First-principles data

At the GW (G₀W₀@PBE) level, F3Lu [P-3m1] (at 4 GPa) (remark: doubtful) shows a calculated lowest direct bandgap of 7.472 eV. According to SCAN, Li8O6Si [P63cm] has a calculated lowest direct bandgap of 5.205 eV. At the HSE level, half-Heusler BiLuNi shows a calculated lowest direct bandgap of 0.910 eV. According to rSCAN, Ba2ZrTiO6 [P4/mmm] has a calculated lowest direct bandgap of 2.380 eV. At the GW (G₀W₀@PBEsol) level, wurtzite SiGe [P63mc] shows a calculated lowest direct bandgap of 0.941 eV. According to GGA-PBE, Hf2PtNiSn2 [R3m] has a calculated lowest direct bandgap of 1.117 eV. At the PBE0 level, Hf3N4 [Fd-3m] shows a calculated lowest direct bandgap of 2.790 eV. Experiment gives Hf3N4 (I-43d) a band gap of 1.8 eV (at an unstated temperature, by x-ray absorption and emission). At the GGA-PBEsol level, In4AlP5 [R3m] (+1% uniaxial strain along [0001]) shows a calculated lowest direct bandgap of 0.822 eV. As measured, Al0.2In0.8P (P63mc) has a band gap of 1.8 eV (nanostructure, 300 K, broad cathodoluminescence peak assigned to the shell). At the GGA-PBE level, NaMgSb [P4/nmm] (-3.6% biaxial strain in the (001) plane) shows a calculated lowest direct bandgap of 1.148 eV. At the HSE06@PBE level, vacancy-ordered double perovskite Cl6Cs2Sn [Fm-3m] (-0.75% biaxial strain in the (001) plane) shows a calculated lowest direct bandgap of 3.987 eV. When unstrained Cl6Cs2Sn (vacancy-ordered double perovskite, Fm-3m) is measured, the band gap is 3.9 eV. At the GGA-PBEsol level, Na3As-type Li3P (+1% biaxial strain in the (0001) plane) shows a calculated lowest direct bandgap of 2.053 eV. At the LAK level, NaO [P-62m] shows a calculated lowest direct bandgap of 3.006 eV. At the GW (G₀W₀@PBE) level, Al2GaSb3 [P3m1] shows a calculated lowest direct bandgap of 0.822 eV. According to HSE, Ba2OS [P3m1] has a calculated lowest direct bandgap of 3.756 eV. At the HSE06@PBE level, Al2GaInO6 [P-6m2] shows a calculated lowest direct bandgap of 3.416 eV. According to r2SCAN+D3(BJ), wurtzite InAs [P63mc] has a calculated lowest direct bandgap of 0.177 eV. As measured, InAs (wurtzite, P63mc) has a band gap of 0.44 eV (nanostructure, 300 K, polarized photocurrent spectroscopy).